Computed values

Compound, Symmetry, Theory, Result, expt.
rock-salt hafnium nitride, Fm3̄m, GGA-PBEsol, ρ 14.02 g/cm3; mean NN distance 2.251 Å; unit cell dimension a 4.502 Å; mean bond length between the Hf site and its 6 nearest neighbours 2.251 Å, "density 13.84 g/cm³ (fcc, theoretical density), a = 4.525 Å"
W₂SeTe₃, P3m1, LDA (VWN), theoretical band gap 0.59 eV, -
FeCoNi, P3m1, LDA (VWN), DOS near EF (about ±0.2 eV) 1.069 states/eV per atom; average vF 2.446 10⁵ m/s; spin polarization ratio near the Fermi energy -63.25 %; largest atomic spin magnetic moment 2.583 μ_B, -
hexagonal sodium carbonate, -, GGA-PBE, conduction-band effective mass 0.61 m_0, -